formula	space group	case	functional	remark	result	measured
stannic oxide	I4/m	-	PBEsol	-	density 6.074 g/cm³; mean distance to the nearest neighbour 1.980 Å; lattice constant a 9.132 Å; lattice constant c 3.952 Å; mean distance from the Sn site to its 4 nearest neighbours 2.022 Å	SnO2 (phase not stated): density = 6950 kg/m³ (tetragonal)
SiSn	Pm-3m	-	RPBE	doubtful: it includes the strain energy of another functional's geometry	energy relative to the P-3m1 structure 316.0 meV/atom	-
double perovskite barium ferromolybdate	Fm-3m	-	PBE	-	volume 13.5 Å³/atom	volume = 13.13 Å³/atom (diffraction)
CSi5N8	I-4	-	PET-MAD-S 1.6 (machine-learned potential)	-	elastic constant C44 234.9 GPa; Poisson's ratio (Hill average) 0.241; Vickers hardness (empirical estimate) 26.47 GPa; longitudinal speed of sound in a polycrystal 12.05 km/s; transverse speed of sound in a polycrystal 7.042 km/s; elastic Debye temperature 1123 K	-
Eu2Zn2As3	C2/m	-	PBE+U	-	volume 23.9 Å³/atom	volume = 23.24 Å³/atom (173 K, diffraction)
Ca3Ga2N4	C2/c	on the lattice of Ca3Al2N4	PBE	-	mean electron mass 0.26 m_e	-
wurtzite InN	P63mc	-	GFN1-xTB (tight binding)	-	elastic constant C44 22.86 GPa; Poisson's ratio (Hill average) 0.335; Vickers hardness (empirical estimate) 4.312 GPa; longitudinal speed of sound in a polycrystal 4.325 km/s; transverse speed of sound in a polycrystal 2.156 km/s; elastic Debye temperature 277.9 K	nanoindentation hardness = 8.8 GPa (295 K, nanoindentation on the basal faces), Debye temperature = 660 K (wurtzite, calorimetric, calorimetry); InN (P63mc): C44 = 55 GPa (film, grazing-incidence inelastic x-ray scattering)
tetragonal PbTiO3	P4mm	+3.6% uniaxial strain along [001]	r2SCAN	doubtful: it relaxed to a cell whose proportions differ from the given one's by over 8%	energy relative to the unstrained cell 0.415 meV/atom; uniaxial stress, positive in tension 0.539 GPa	-